Rb2FeF5 (space group P4/mmm), +3% axial strain in the [001] direction
functional: r2SCAN
mean atomic volume: 19 Å3/atom
experiment: unstrained Rb2FeF5 (Pnma): volume 16.48 Å³/atom (diffraction)

CoPdNiSi6 (space group P3m1)
functional: OFR2
mean atomic volume: 14 Å3/atom

C26H10F4S4 (space group P21/c)
functional: rVV10
mean atomic volume: 11 Å3/atom
experiment: volume 11.46 Å³/atom (113 K, diffraction)

GeSi3O8 (space group Cmmm)
functional: PBEsol
mean atomic volume: 8 Å3/atom

BaAl4O7 (space group C2/c), +2.4% uniaxial strain along [001]
functional: PBEsol
mean atomic volume: 14 Å3/atom

Pb3Cd2S5 (space group I4/mmm), -1.5% (100) biaxial strain
functional: PBEsol
mean atomic volume: 23 Å3/atom

Ir2Pt5Ge3Si5 (space group R3m)
functional: GAM
mean atomic volume: 17 Å3/atom

Ni7Cu2 (space group P-31m), 4 GPa
functional: MEAM (force field)
mean atomic volume: 11 Å3/atom

MnCo4Fe4 (space group I4/mmm)
functional: r2SCAN
remark: doubtful: it relaxed to a cell whose proportions differ from the given one's by over 8%
mean atomic volume: 12 Å3/atom

La2AsBi (space group P4/mmm)
functional: BLYP
mean atomic volume: 35 Å3/atom

VHfTaTe6 (space group R3)
functional: rev-vdW-DF2
mean atomic volume: 27 Å3/atom

PrScSb (space group I4/mmm)
functional: PET-OMat-S (machine-learned potential)
mean atomic volume: 28 Å3/atom

Ti4VIn3 (space group I4/mmm)
functional: PBEsol
mean atomic volume: 17 Å3/atom

NaBaTiBiO6 (space group F-43m), +1% (001) biaxial strain
functional: HSE06
mean atomic volume: 13 Å3/atom

CdTe
functional: CHGNet 0.3.0 (machine-learned potential)
mean atomic volume: 37 Å3/atom
experiment: volume 34.01 Å³/atom (diffraction)

CdSiO3 (space group R-3c)
functional: MACE-MPA-0 (machine-learned potential)
mean atomic volume: 10 Å3/atom
experiment: CdSiO3 (P21/c): volume 12.62 Å³/atom (293 K, diffraction)

N (space group P63/mmc)
functional: rev-vdW-DF2
remark: doubtful: two programs disagree under rev-vdW-DF2
mean atomic volume: 22 Å3/atom

TaSbRh6 (space group P4/mmm), -2.4% uniaxial strain along [110]
functional: HSE06
mean atomic volume: 14 Å3/atom

NaSnBr3 (space group P21)
functional: rev-vdW-DF2
mean atomic volume: 32 Å3/atom

rocksalt CdO, -1% (110) biaxial strain
functional: PET-MAD-S 1.6 (machine-learned potential)
mean atomic volume: 13 Å3/atom
experiment: unstrained CdO (Fm-3m): volume 12.94 Å³/atom (diffraction)

Ca2SrCuO4 (space group Cmmm)
functional: PBEsol
mean atomic volume: 14 Å3/atom

Cu2HgZrS2Te2 (space group C2)
functional: r2SCAN
mean atomic volume: 25 Å3/atom

C8H9NSe (space group P-1)
functional: rVV10
mean atomic volume: 10 Å3/atom

ScRh5Sb (space group P4/mmm)
functional: PBEsol
mean atomic volume: 16 Å3/atom